Crystal  Space group  System  Theory  Remark  Volume [Å^3/atom]  experiment
LaGa4  I4/mmm  -  r2SCAN+D3(BJ)  -  20  -
Sc3C2  P-3m1  at 15 GPa  MACE-MPA-0 (machine-learned potential)  doubtful: it relaxed to a cell whose proportions differ from the given one's by over 8%  14  -
scandium gallium aluminum nitride (ScGa₂AlN₄)  Amm2  -  MACE-MPA-0 (machine-learned potential)  -  12  -
CsRbLi2BrCl3  Cm  -  r2SCAN meta-GGA  -  30  -
roquesite (copper indium disulfide)  -  -  vdW-DF2  -  24  volume = 21.22 Å³/atom (diffraction)
indium gold antimonide (InAu₂Sb)  Pm  uniaxial strain ∥ [010]: +0.75%  r2SCAN meta-GGA  -  22  -
TiFe₂In intermetallic  Fm3̄m  -  r2SCAN meta-GGA  doubtful  15  -
In₂SeTe  Cm  uniaxial strain ∥ [010]: +3%  optB88-vdW  doubtful: it relaxed to a cell whose proportions differ from the given one's by over 8%  31  -
MgPd2As  Fm-3m  -  r2SCAN meta-GGA  -  16  -
scandium orthotantalate  Cmmm  -  SG4  -  12  -
CdHg₄SSeTe₃  Cm  -  vdW-DF-cx  -  31  -
Br₃ClORbV  P1  -  r2SCAN meta-GGA  -  29  -